Computed values

When GeSe (orthorhombic (GeS-type, Pnma)) is measured, the ionisation energy is 5.47 eV (photoemission). vdW-DF-C09 gives a freestanding sheet of rhombohedral germanium selenide (3-layer) (remark: doubtful) an ionization energy of 5.15 eV.
When SnO2 (rutile, P42/mnm) is measured, the ionisation energy is 8.5 eV. r²SCAN gives the (100) surface plane of cassiterite (tin dioxide) (film thickness 11.9 Å) an ionization energy of 8.46 eV.
r2SCAN+D3(BJ) predicts that the (010) surface plane of InGaAs$_2$ (Cm) (film thickness 4.1 Å) has an ionization energy of 5.36 eV.
Experiment gives GaN (P63mc) an ionisation energy of 7.5 eV (p-type; sum of electron affinity and band gap). HSE06@PBE predicts that the (10-10) surface of wurtzite GaN (P63mc) (5.5 Å film) has an ionization energy of 6.62 eV.
GGA-PBE predicts that the (11-20) surface of MnZn4Se5 (R3m) (4.1 Å film) has an ionization energy of 5.31 eV.
HSE06@PBE predicts that the (001) surface plane of Na$_4$ZnCdS$_4$ (I222) (film thickness 16.3 Å) has an ionization energy of 5.56 eV.
GGA-PBE gives the (11$\bar{2}$0) surface plane of Ga$_2$AsBi (R3m) (film thickness 10.5 Å) an ionization energy of 4.33 eV.
As measured, the (110) surface of ZnS (F-43m) has an ionisation energy of 7.5 eV ((110) face, photoemission). optB88-vdW gives the (110) surface plane of zincblende zinc sulphide (F$\bar{4}$3m) (film thickness 15.1 Å) an ionization energy of 6.26 eV.